Computed values

[G0W0 with the Bethe-Salpeter equation (from r²SCAN)] BPO4 [P-43n, #218]: calculated E_g^opt (G0W0+BSE) = 9.48 eV, lowest G₀W₀-BSE excitation energy at Q = 0 = 9.48 eV, calculated exciton binding energy E_b accounted for in the optical band gap = 1.26 eV
[G0W0 with the Bethe-Salpeter equation (from r²SCAN)] BaCa3B16O28 [Pm, #6]: calculated E_g^opt (G0W0+BSE) = 9.45 eV, calculated exciton binding energy E_b accounted for in the optical band gap = 1.13 eV
[G0W0 with the Bethe-Salpeter equation (from r²SCAN)] Ba5Nb4O15 [P-3m1, #164]: calculated E_g^opt (G0W0+BSE) = 3.87 eV, lowest G₀W₀-BSE excitation energy at Q = 0 = 3.87 eV, calculated exciton binding energy E_b accounted for in the optical band gap = 0.63 eV; vs observed: optical gap = 3.91 eV (at an unstated temperature, from the onset of diffuse reflectance, on a powder)
[G0W0 with the Wannier-Mott model (from r²SCAN)] LaNb3O6 [P-62m, #189] (remark: estimated for the indirect exciton, with the direct one at 2.42 eV, and with the binding by the Wannier-Mott model): calculated E_g^opt (G0W0+BSE) = 1.85 eV
[G0W0 with the Bethe-Salpeter equation (from r²SCAN)] NaSH [R3m, #160]: calculated E_g^opt (G0W0+BSE) = 5.24 eV, lowest G₀W₀-BSE excitation energy at Q = 0 = 5.24 eV, calculated exciton binding energy E_b accounted for in the optical band gap = 0.56 eV
[G0W0 with the Bethe-Salpeter equation (from r²SCAN)] ScHBrCl [P63mc]: calculated E_g^opt (G0W0+BSE) = 4.14 eV, lowest G₀W₀-BSE excitation energy at Q = 0 = 4.23 eV, calculated exciton binding energy E_b accounted for in the optical band gap = 0.56 eV
[G0W0 with the Bethe-Salpeter equation (from r²SCAN)] Rb2SeO3 [P-3m1, #164] (remark: estimated for the indirect exciton, with the direct one at 5.48 eV): calculated E_g^opt (G0W0+BSE) = 5.23 eV
[G0W0 with the Bethe-Salpeter equation (from r²SCAN)] SrTa2O6 [Pnma]: calculated E_g^opt (G0W0+BSE) = 4.64 eV, lowest G₀W₀-BSE excitation energy at Q = 0 = 4.64 eV, calculated exciton binding energy E_b accounted for in the optical band gap = 0.64 eV; vs observed: band gap = 4.4 eV (orthorhombic)
[G0W0 with the Bethe-Salpeter equation (from r²SCAN)] BaMg2Mo3O12 [P6_3/m, #176]: calculated E_g^opt (G0W0+BSE) = 4.56 eV, lowest G₀W₀-BSE excitation energy at Q = 0 = 4.58 eV, calculated exciton binding energy E_b accounted for in the optical band gap = 2.56 eV
[G0W0 with the Bethe-Salpeter equation (from r²SCAN)] LiLa2TaO6 [R-3, #148]: calculated E_g^opt (G0W0+BSE) = 6.11 eV, lowest G₀W₀-BSE excitation energy at Q = 0 = 6.11 eV, calculated exciton binding energy E_b accounted for in the optical band gap = 0.68 eV
[G0W0 with the Bethe-Salpeter equation (from r²SCAN)] YH2Br [P2_1/m, #11] (remark: estimated for the indirect exciton, with the direct one at 4.15 eV): calculated E_g^opt (G0W0+BSE) = 4.04 eV
[G0W0 with the Bethe-Salpeter equation (from r²SCAN)] Ba3Si4B4O17 [P1, #1]: calculated E_g^opt (G0W0+BSE) = 7.83 eV, lowest G₀W₀-BSE excitation energy at Q = 0 = 7.88 eV, calculated exciton binding energy E_b accounted for in the optical band gap = 0.76 eV
[G0W0 with the Bethe-Salpeter equation (from r²SCAN)] KLiZnS2 [I-4m2, #119]: calculated E_g^opt (G0W0+BSE) = 4.17 eV, lowest G₀W₀-BSE excitation energy at Q = 0 = 4.23 eV, calculated exciton binding energy E_b accounted for in the optical band gap = 0.25 eV
[G0W0 with the Bethe-Salpeter equation (from r²SCAN)] RbPH2 [P2_1/m, #11]: calculated E_g^opt (G0W0+BSE) = 3.29 eV, lowest G₀W₀-BSE excitation energy at Q = 0 = 3.29 eV, calculated exciton binding energy E_b accounted for in the optical band gap = 1.02 eV
[G0W0 with the Wannier-Mott model (from r²SCAN)] BaCdS2 [Pnma, #62] (remark: with the binding by the Wannier-Mott model): calculated E_g^opt (G0W0+BSE) = 2.91 eV
[G0W0 with the Bethe-Salpeter equation (from r²SCAN)] K2NaAlF6 [Fm-3m, #225]: calculated E_g^opt (G0W0+BSE) = 10.75 eV, lowest G₀W₀-BSE excitation energy at Q = 0 = 10.75 eV, calculated exciton binding energy E_b accounted for in the optical band gap = 1.59 eV
[G0W0 with the Bethe-Salpeter equation (from r²SCAN)] ZrNCl [P2_13, #198] (remark: estimated for the indirect exciton, with the direct one at 3.72 eV): calculated E_g^opt (G0W0+BSE) = 3.27 eV; vs observed: ZrNCl (R-3m): band gap = 2.5 eV
[G0W0 with the Bethe-Salpeter equation (from r²SCAN)] BaTh2PN5 [I4/mcm, #140]: calculated E_g^opt (G0W0+BSE) = 2.29 eV, lowest G₀W₀-BSE excitation energy at Q = 0 = 2.36 eV, calculated exciton binding energy E_b accounted for in the optical band gap = 0.16 eV
[G0W0 with the Bethe-Salpeter equation (from r²SCAN)] YH2Cl [P2_1/m, #11]: calculated E_g^opt (G0W0+BSE) = 4.53 eV, lowest G₀W₀-BSE excitation energy at Q = 0 = 4.56 eV, calculated exciton binding energy E_b accounted for in the optical band gap = 0.51 eV
[G0W0 with the Bethe-Salpeter equation (from r²SCAN)] K2HfS3 [Cmc2_1, #36]: calculated E_g^opt (G0W0+BSE) = 3.10 eV, lowest G₀W₀-BSE excitation energy at Q = 0 = 3.10 eV, calculated exciton binding energy E_b accounted for in the optical band gap = 0.74 eV
[G0W0 with the Bethe-Salpeter equation (from r²SCAN)] Ba2TaO3N [Cmcm, #63]: calculated E_g^opt (G0W0+BSE) = 1.95 eV, lowest G₀W₀-BSE excitation energy at Q = 0 = 1.95 eV, calculated exciton binding energy E_b accounted for in the optical band gap = 0.31 eV
[G0W0 with the Bethe-Salpeter equation (from r²SCAN)] RbInBr4 [I4_1/a, #88]: calculated E_g^opt (G0W0+BSE) = 4.52 eV, lowest G₀W₀-BSE excitation energy at Q = 0 = 4.52 eV, calculated exciton binding energy E_b accounted for in the optical band gap = 0.98 eV
[G0W0 with the Bethe-Salpeter equation (from r²SCAN)] RbAcS2 [R-3m, #166] (remark: estimated for the indirect exciton, with the direct one at 4.15 eV): calculated E_g^opt (G0W0+BSE) = 4.01 eV
[G0W0 with the Bethe-Salpeter equation (from r²SCAN)] NaAlSeCl2 [Ima2]: calculated E_g^opt (G0W0+BSE) = 4.95 eV, lowest G₀W₀-BSE excitation energy at Q = 0 = 4.98 eV, calculated exciton binding energy E_b accounted for in the optical band gap = 0.94 eV
[G0W0 with the Bethe-Salpeter equation (from r²SCAN)] BaB4O7 [Pmn2_1, #31] (remark: estimated for the indirect exciton, with the direct one at 9.42 eV): calculated E_g^opt (G0W0+BSE) = 9.02 eV
[G0W0 with the Bethe-Salpeter equation (from r²SCAN)] Na2O2 [Immm, #71] (remark: estimated for the indirect exciton, with the direct one at 3.65 eV): calculated E_g^opt (G0W0+BSE) = 3.36 eV
[G0W0 with the Bethe-Salpeter equation (from r²SCAN)] Li3Sc3Te2O12 [R3, #146] (remark: estimated for the indirect exciton, with the direct one at 5.28 eV): calculated E_g^opt (G0W0+BSE) = 5.04 eV
[G0W0 with the Bethe-Salpeter equation (from r²SCAN)] inverse spinel Mg2SnO4 [Imma]: calculated E_g^opt (G0W0+BSE) = 5.08 eV, lowest G₀W₀-BSE excitation energy at Q = 0 = 5.08 eV, calculated exciton binding energy E_b accounted for in the optical band gap = 0.41 eV
[G0W0 with the Bethe-Salpeter equation (from r²SCAN)] Ba3(BO3)P [R3m, #160] (remark: estimated for the indirect exciton, with the direct one at 2.19 eV): calculated E_g^opt (G0W0+BSE) = 2.01 eV
[G0W0 with the Bethe-Salpeter equation (from r²SCAN)] Li2MgZrO4 [I-4m2, #119] (remark: estimated for the indirect exciton, with the direct one at 5.34 eV): calculated E_g^opt (G0W0+BSE) = 5.09 eV
[G0W0 with the Bethe-Salpeter equation (from r²SCAN)] alpha-NaNH2 [Fddd, #70]: calculated E_g^opt (G0W0+BSE) = 3.99 eV, lowest G₀W₀-BSE excitation energy at Q = 0 = 3.99 eV, calculated exciton binding energy E_b accounted for in the optical band gap = 0.99 eV
[G0W0 with the Bethe-Salpeter equation (from r²SCAN)] MgMoO4 [F-43m] (remark: estimated for the indirect exciton, with the direct one at 4.58 eV): calculated E_g^opt (G0W0+BSE) = 4.42 eV; vs observed: MgMoO4 (C2/m): optical gap = 4.97 eV (the energy at which the edge's Urbach tails converge, from 100 to 500 K, by optical absorption, on a single crystal)